Computed values

A neutral hydrogen interstitial in rhombohedral ordered Na₀.₆K₀.₄F [R-3m, no. 166] (30 atoms/cell) was studied in PBE0@PBE, where its calculated widest gap near the Fermi level equals 5.228 eV, its calculated gap between filled and empty levels equals 5.228 eV, its net spin moment of the cell equals 1 μB and its largest spin moment on one atom equals 0.252 μB.

Gallium on the silicon site (site 1 of 5) in trigonal SnSi₅C₆ [P3m1, no. 156] (site fraction 1/15) was studied in PBE, where its calculated widest gap near the Fermi level equals 1.143 eV and its calculated gap between filled and empty levels equals 0.000 eV.

Within LDA, Cl substituting for O (site 3 of 6) in Pb3ZrTi2O9 [Cm] (1 in 18) (remark: doubtful: the moment doesn't fit the electron count, so bands are partly filled on this k-mesh) is found to have a calculated widest gap near the Fermi level of 2.080 eV and a calculated gap between filled and empty levels of 0.000 eV.

Within HSE06@PBE, a neutral tellurium vacancy (site 3 of 4) in trigonal Cd₃Zn₃Se₂Te₄ [P3m1, no. 156] (36 atoms/cell) is found to have a calculated widest gap near the Fermi level of 0.897 eV and a calculated gap between filled and empty levels of 0.897 eV.

Scandium on the zirconium site in t-ZrO₂ (site fraction 1/8) was studied in PBEsol, where its calculated widest gap near the Fermi level equals 3.892 eV and its calculated gap between filled and empty levels equals 0.000 eV. Experiment gives undoped ZrO2 (tetragonal, P42/nmc) a band gap of 5.8 eV.

Hafnium on the tantalum site in orthorhombic ordered LiTa₀.₅Nb₀.₅S₃ [Pmc2₁, no. 26] (site fraction 1/4) was studied in r²SCAN, where its calculated widest gap near the Fermi level equals 0.414 eV and its calculated gap between filled and empty levels equals 0.000 eV.

Within r²SCAN, a neutral H interstitial in Na2Cu2TeO6 [C2/m] (33-atom cell) (remark: doubtful) is found to have a calculated widest gap near the Fermi level of 0.517 eV.

Within PBE0, zirconium on the titanium site in baddeleyite-type TiO₂ (site fraction 1/8) is found to have a calculated widest gap near the Fermi level of 4.631 eV and a calculated gap between filled and empty levels of 4.631 eV. Measurements on undoped TiO2 (phase not stated) find a band gap of 3.0 eV (bulk).

Within HSEsol, aluminum on the germanium site (site 2 of 2) in trigonal GeSi₂ [P3m1, no. 156] (site fraction 1/8) is found to have a calculated widest gap near the Fermi level of 0.788 eV and a calculated gap between filled and empty levels of 0.000 eV.

Within HSE06, KRbAl2Ge2O8 [P3] is found to have a calculated widest gap near the Fermi level of 5.552 eV and a calculated gap between filled and empty levels of 5.552 eV.

Within PBE0@PBE, a neutral hydrogen interstitial in trigonal potassium palladium carbide (K₂PdC₂) [P-3m1, no. 164] (30 atoms/cell) (remark: doubtful) is found to have a calculated widest gap near the Fermi level of 1.652 eV. Experimentally, K2PdC2 (P-3m1) has an optical gap of 2.55 eV (at the absorption edge's inflection point, at an unstated temperature, by diffuse reflectance, on a powder).

Within mBJ, cubic ordered Sn₀.₁₂₅Si₀.₈₇₅ [P-43m, no. 215] is found to have a calculated widest gap near the Fermi level of 0.825 eV and a calculated gap between filled and empty levels of 0.825 eV.

Within r²SCAN+rVV10, Cl substituting for S in pyrite-type RuS2 [Pa-3] (1 in 32) is found to have a calculated widest gap near the Fermi level of 0.496 eV and a calculated gap between filled and empty levels of 0.000 eV. Experiment gives undoped RuS2 (Pa-3) a band gap of 1.38 eV.

Within PBEsol, a neutral scandium-on-magnesium antisite (7-fold site) in monoclinic rubidium magnesium scandium arsenide (RbMg₄ScAs₄) [P2/m, no. 10] (30 atoms/cell) is found to have a calculated widest gap near the Fermi level of 0.629 eV and a calculated gap between filled and empty levels of 0.000 eV.

A neutral O vacancy (site 2 of 2) in AlGaO3 [R32] (40-atom cell) was studied in HSE06@PBE, where its calculated widest gap near the Fermi level equals 4.428 eV and its calculated gap between filled and empty levels equals 4.428 eV. Measurements on AlGaO3 (alloy, R-3c) find a band gap of 6.45 eV (film, XPS energy-loss onset).

trigonal strontium cadmium zinc arsenide (SrCdZnAs₂) [P3m1, no. 156] was studied in HSE06, where its calculated widest gap near the Fermi level equals 1.003 eV and its calculated gap between filled and empty levels equals 1.003 eV.

Within B3LYP, a neutral niobium vacancy in cubic ordered KTa₀.₅Nb₀.₅O₃ [Fm-3m, no. 225] (40 atoms/cell) (remark: doubtful: the moment doesn't fit the electron count, so bands are partly filled on this k-mesh) is found to have a calculated widest gap near the Fermi level of 0.918 eV, a calculated gap between filled and empty levels of 0.000 eV, a net spin moment of the cell of 3.747 μB and a largest spin moment on one atom of 0.437 μB. In experiments on undoped KTa0.5Nb0.5O3 (alloy), the band gap is 3.6 eV.

Within HSE06, sulfur on the phosphorus site in tetragonal B₂PN [P-4m2, no. 115] (S doping level: 12.5%) is found to have a calculated widest gap near the Fermi level of 1.256 eV and a calculated gap between filled and empty levels of 0.000 eV.

Within r²SCAN+rVV10, Cd5S2SeTe2 [Cm] is found to have a calculated widest gap near the Fermi level of 0.400 eV and a calculated gap between filled and empty levels of 0.400 eV.

antifluorite Rb₂Te [Fm-3m, no. 225] was studied in B3LYP, where its calculated widest gap near the Fermi level equals 3.161 eV and its calculated gap between filled and empty levels equals 3.161 eV. Experimentally, Rb2Te (phase not stated) has a band gap of 3.3 eV.

Within PBEsol, chlorine on the oxygen site (site 3 of 3) in tetragonal ordered Mg₀.₂Zn₀.₈O [I-4m2, no. 119] (Cl doping level: 10%) is found to have a calculated widest gap near the Fermi level of 0.981 eV and a calculated gap between filled and empty levels of 0.000 eV. Experiment gives Mg0.2Zn0.8O (wurtzite, P63mc) a band gap of 3.58 eV (film, 300 K, UV-Vis transmittance and reflectance).

Arsenic on the antimony site in trigonal SbI₃ (site fraction 1/8) was studied in rev-vdW-DF2, where its calculated widest gap near the Fermi level equals 1.926 eV and its calculated gap between filled and empty levels equals 1.926 eV. Measurements on undoped SbI3 (R-3) find a band gap of 2.3 eV.

Within vdW-DF-cx, bismuth on the hafnium site (site 1 of 2) in orthorhombic hafnium tin oxide (Hf₃SnO₈) [Immm, no. 71] (site fraction 1/6) is found to have a calculated widest gap near the Fermi level of 0.966 eV and a calculated gap between filled and empty levels of 0.000 eV.

Silicon on the phosphorus site in trigonal Li₂BaMgP₂O₈ [P-3, no. 147] (site fraction 1/6) was studied in revPBE, where its calculated widest gap near the Fermi level equals 5.974 eV and its calculated gap between filled and empty levels equals 0.000 eV.